DFT results

Cd2SSe (P-4m2), neutral S vacancy, 32-atom cell by HSE06 => calculated max. energy gap near E$_F$ 1.824 eV, calculated HOMO-LUMO gap 1.824 eV
KBaSb(110) surface (F$\bar{4}$3m, cubic), 8.6 Å thin film by HISS => calculated E$_g$^dir 1.347 eV
Ni$_2$AgTe$_3$ (P$\bar{3}$m1, trigonal), neutral Ag-site vacancy, 36-atom host supercell, chemical potentials taken from the elemental phases by TM (remark: doubtful: it includes the strain energy of another functional's geometry) => E$_f$ 0.46 eV
Sr2Pd2In3 (C2/m) by HSEsol => calculated band gap 0.00 eV
chalcopyrite CuAlSe2 (I-42d) by PET-OMAD-S (machine-learned potential) => E$_{form}$ -0.60 eV per atom
TaRh$_4$ (I4/mmm, tetragonal) by PET-OMat-S (machine-learned potential) => G$_{Hill}$ 110.6 GPa, VRH Young's modulus 286.2 GPa, stiffness matrix element C11 397.5 GPa, stiffness matrix element C12 116.5 GPa, stiffness matrix element C13 169.9 GPa, stiffness matrix element C33 374.4 GPa
Ta2MoN3 (P-6m2) by SCAN+rVV10 => calculated band gap 0.00 eV
Y3NiAl3Ge2 (P-62m), (10-10) surface, 6.0 Å film by r2SCAN => mean density of states in a window of roughly ±0.2 eV centred on E$_F$ 0.349 states/eV per atom
HgInCl (I4/mmm, tetragonal), Pb incorporated on the In sublattice, 1-in-10 replacement by OFR2 => mean density of states in a window of roughly ±0.4 eV centred on E$_F$ 0.200 states/eV per atom
Li$_3$NbO$_4$ (P2/c, monoclinic), Zn incorporated on the Li sublattice (site 2 of 3), 1-in-12 replacement by HSE06 => calculated max. energy gap near E$_F$ 3.079 eV, calculated HOMO-LUMO gap 1.363 eV, net magnetic moment of the simulation cell (spin only) 1 μB, maximum site-projected spin moment 0.535 μB
Cu$_3$VS$_3$Se (R3m, rhombohedral), Br incorporated on the S sublattice, 1-in-12 replacement by r²SCAN+rVV10 => net magnetic moment of the simulation cell (spin only) 1 μB, maximum site-projected spin moment 0.991 μB
Ga2SeS (Pmn21), Bi substituting for Se (site 1 of 2), 1 in 8 by r²SCAN+D3(BJ)-ATM (remark: doubtful: it includes the strain energy of another functional's geometry) => ΔE$_{sub}$ 2.52 eV
Ca$_2$RuSi$_2$ (C2/m, monoclinic) by PBEsol => bulk modulus 69 GPa
Cs$_2$PbSn$_2$Te$_4$(010) surface (C2/m, monoclinic), 8.8 Å thin film by optPBE-vdW => electron affinity (EA) 3.62 eV
Y5Ge2O12 (C2/m), Se substituting for O (site 3 of 4), 1 in 24 by HSE06 => ΔE$_{sub}$ 0.66 eV
TiMoC (R3m, rhombohedral) by HSE06 => mean density of states in a window of roughly ±0.2 eV centred on E$_F$ 0.494 states/eV per atom, average electron speed at the Fermi level 3.047 10⁵ m/s
ZnCuMo$_2$O$_8$ (P$\bar{1}$, triclinic) by HSE06 => calculated band gap 2.89 eV
La4Cu4S7O (R3m) by PBEsol (remark: doubtful) => CBM effective mass 2.89 m_0
Ti$_2$Cr$_2$CN$_3$(11$\bar{2}$0) surface (R$\bar{3}$m, rhombohedral), 4.4 Å thin film by PBEsol => E$_{vac}$ − E$_F$ 4.13 eV
ordered Cd$_{0.75}$Zn$_{0.25}$Se (P$\bar{4}$3m, cubic), neutral interstitial Zn, 32-atom supercell by LAK => calculated max. energy gap near E$_F$ 0.972 eV, calculated HOMO-LUMO gap 0.972 eV
Lu$_2$ScAlO$_6$ (R3, rhombohedral) by DD-RSH-CAM => calculated max. energy gap near E$_F$ 7.396 eV, calculated HOMO-LUMO gap 7.396 eV
Zn2Ge3O8 (C2/m), (100) surface, 9.6 Å film by r2SCAN => electron affinity (EA) 3.36 eV
CsNaPtAs$_2$(100) surface (Cmcm, orthorhombic), 13.6 Å thin film by HISS => calculated band gap 1.45 eV
spinel GeCu$_2$O$_4$ (I4$_1$/amd, tetragonal) by BEEF-vdW => maximum site-projected spin moment 0.581 μB; vs experimental value: ordered moment 0.89 μB (for Cu, 2 K, neutron powder diffraction)
Mg$_2$Ag$_4$SnGeSe$_8$ (C2, monoclinic) by PBE0 => median photon energy hν for optical transitions 6.409 eV
BaIn3Bi (I4mm), (100) surface, 7.3 Å film by PBEsol (remark: doubtful: the cells may differ in a second way, such as a distortion that only some of them made, so their differences needn't come from the stated change) => height difference between the highest and lowest nuclei in the film 5.229 Å
HfN, thin film exposing the (11$\bar{2}$0) face, thickness ≈ 8 Å, Zr substituted for the outermost Hf by HSE12 => mean density of states in a window of roughly ±0.2 eV centred on E$_F$ 0.212 states/eV per atom
A15 Nb$_3$Sn (Pm$\bar{3}$n, cubic), Zn incorporated on the Sn sublattice, 1-in-8 replacement by PBEsol (remark: doubtful: the average over energy may be far from the value at the Fermi level itself, and can even change the other way) => mean density of states in a window of roughly ±0.4 eV centred on E$_F$ 1.190 states/eV per atom
Bi$_4$MoWO$_{12}$ (Cm, monoclinic) by PBEsol (remark: doubtful) => reciprocal of the direction-averaged inverse hole effective mass 2.006 m_0
Ge$_2$Bi$_2$Te$_5$ (R3m, rhombohedral), In incorporated on the Ge sublattice (site 2 of 2), 1-in-8 replacement by LDA => calculated max. energy gap near E$_F$ 0.274 eV, calculated HOMO-LUMO gap 0.000 eV
NaAgF2 (C2/m), (100) surface, 13.6 Å film by HSE06 => calculated E$_g$^dir 3.900 eV
Ru$_2$Co$_2$NiSi$_{10}$, thin film exposing the (110) face, thickness t ≈ 9 Å (ordered-cell indices), V substitution at the outermost Co sites by HSE06 => calculated band gap 0.00 eV